Simulation summary

When unstrained Ta (Im-3m) is measured, the volume is 18.06 Å³/atom (diffraction). Ta (space group Im-3m) (+0.5% biaxial strain in the (001) plane) was studied in RPBE, where its V/N equals 19 Å3/atom.
As measured, unstrained SiC (P63mc) has a volume of 10.34 Å³/atom (diffraction). Within MEAM (force field), 2H-SiC (space group P63mc) (+1% biaxial strain in the (11-20) plane) is found to have a V/N of 11 Å3/atom.
monoclinic Ir1 Pt3 Si4 (space group Pm, #6) (-1.2% equibiaxial strain in (010)) was studied in r²SCAN, where its V/N equals 15 Å3/atom.
HfZrSi2O8 (space group I-4m2) (-0.8% uniaxial strain along [100]) was studied in PET-OMat-S (machine-learned potential), where its V/N equals 11 Å3/atom.
tetragonal Co1 Fe1 Ni1 (space group I4mm, #107) was studied in SevenNet-l3i5 (machine-learned potential) (remark: doubtful: it relaxed to a cell whose proportions differ from the given one's by over 8%), where its V/N equals 11 Å3/atom.
trigonal Ge2 Pb1 Se3 (space group P-3m1, #164) was studied in PBEsol, where its V/N equals 24 Å3/atom.
Within r²SCAN, chalcopyrite magnesium silicon arsenide (space group I-42d, #122) is found to have a V/N of 23 Å3/atom.
Within PET-OMAD-S (machine-learned potential), Ni3Zn2Al (space group P4/mmm) is found to have a V/N of 12 Å3/atom.
rhombohedral Ga1 In3 O8 Zn2 (space group R-3m, #166) (-1.2% equibiaxial strain in (0001)) was studied in PBEsol, where its V/N equals 12 Å3/atom.
Experiment gives unstrained PdCu3 (Pm-3m) a volume of 12.56 Å³/atom (diffraction). Within PET-MAD-S 1.6 (machine-learned potential), L12 PdCu3 (space group Pm-3m) (-1.5% biaxial strain in the (001) plane) is found to have a V/N of 12 Å3/atom.
Within LDA, trigonal Mg3 Se1 Te2 (space group P3m1, #156) (-0.5% equibiaxial strain in (0001)) is found to have a V/N of 30 Å3/atom.
tetragonal C1 Cs1 P1 Ti2 (space group P4mm, #99) was studied in LDA, where its V/N equals 23 Å3/atom.
Within SevenNet-l3i5 (machine-learned potential), monoclinic Al1 As4 Ga1 In2 (space group Pm, #6) is found to have a V/N of 27 Å3/atom.
Within PBE, tetragonal Al4 Ba1 Si3 (space group P4/mmm, #123) is found to have a V/N of 22 Å3/atom.
hexagonal N3 Nb1 Ta1 Ti1 (space group P-62c, #190) was studied in PET-OMat-S (machine-learned potential), where its V/N equals 11 Å3/atom.
Li3SeS2 (space group P4/mmm) (at 5 GPa) was studied in PET-OMat-S (machine-learned potential), where its V/N equals 15 Å3/atom.
Within PBE, cubic Fe1 Pd1 (space group Pm-3m, #221) (remark: not the ground state) is found to have a V/N of 14 Å3/atom.
trigonal O1 S3 Zn4 (space group P3m1, #156) (-1% equibiaxial strain in (0001)) was studied in PBEsol, where its V/N equals 17 Å3/atom.
TiBiFe2O6 (space group R3) (+1% biaxial strain in the (0001) plane) was studied in PBEsol, where its V/N equals 11 Å3/atom.
Within MACE-MPA-0 (machine-learned potential), hexagonal Hf1 Mo1 N2 (space group P-6m2, #187) is found to have a V/N of 12 Å3/atom.
Zr2TiVC4 (space group Pmmm) (+2% uniaxial strain along [100]) was studied in SevenNet-l3i5 (machine-learned potential), where its V/N equals 12 Å3/atom.
Within PBE, orthorhombic ordered Sn0.5Ge0.5O2 (space group Cmmm, #65) is found to have a V/N of 11 Å3/atom.
orthorhombic Mo1 V3 W4 Zr2 (space group Cmm2, #35) (+2% axial strain in the [010] direction) was studied in PBEsol, where its V/N equals 16 Å3/atom.
Within PET-OMat-S (machine-learned potential), orthorhombic S6 Se1 Zn7 (space group Imm2, #44) is found to have a V/N of 21 Å3/atom.